Within PBE, ZrNiAl in P-62m is found to have a volume per atom of 16.1 Å³ per atom.
In experiments on unstrained Pt (Fm-3m), the volume is 15.09 Å³/atom (diffraction). Within MEAM (force field), Pt in Fm-3m (-0.5% biaxial strain in the (001) plane) is found to have a volume per atom of 15.0 Å³ per atom.
When ZrSiO4 (zircon, tetragonal, I41/amd) at ambient pressure is measured, the highest zone-centre phonon is 1008 cm⁻¹ (Raman spectroscopy). Within PBEsol, ZrSiO4 in Cmmm (at 6 GPa) (remark: without LO-TO splitting) is found to have a highest Γ-point phonon frequency of 861 1/cm.
Al2PSb in P3m1 (-1.5% uniaxial strain along [11-20], other dimensions held) was studied in HSE06@PBE, where its theoretical bandgap energy equals 0.91 eV.
NaAgNb2O6 in R3 (at 2 GPa) was studied in GLLB-SC (remark: doubtful), where its CBM effective mass equals 1.12 m_0.
Within PBE+D3(BJ), In2GaSeS3 in P3m1 is found to have a volume per atom of 24.7 Å³ per atom.
In the lab, NdMn2Si2 (I4/mmm) shows an ordered moment of 2.83 μB (for Nd, 1.6 K, neutron diffraction). Within PBEsol, NdMn2Si2 in I4/mmm is found to have a DOS near E_F (about ±0.2 eV) of 1.547 states/eV per atom, a near-E_F spin polarization of 57.15 % and a maximum local spin moment of 2.855 μB.
Measurements on unstrained VN (Fm-3m) find a volume of 8.77 Å³/atom (diffraction). VN in P63/mmc (-2% biaxial strain in the (0001) plane) was studied in GFN1-xTB (tight binding), where its volume per atom equals 7.5 Å³ per atom.
Within HSE06, a sheet of Sb2SeS2 is found to have an ionization potential (IP) of 6.03 eV.
Experiment gives CaTiO3 (orthorhombic perovskite, Pnma) a smallest direct gap of 3.5 eV (Gamma-Gamma, approximate). tetragonal CaTiO3 perovskite was studied in r2SCAN, where its theoretical E_g^dir equals 2.747 eV.
GeTi2O6 in C222 was studied in vdW-DF-C09 (remark: doubtful), where its hole effective mass (harmonic mean over directions) equals 2.286 m_0.
Cs4TiGeCl12 in R-3m was studied in SevenNet-0 (machine-learned potential), where its polycrystalline shear modulus in the Voigt-Reuss-Hill approximation equals 2.62 GPa, its E_VRH equals 7.18 GPa, its elastic modulus C11 equals 13.03 GPa, its elastic modulus C12 equals 7.45 GPa, its elastic modulus C13 equals 7.03 GPa and its elastic modulus C33 equals 13.30 GPa.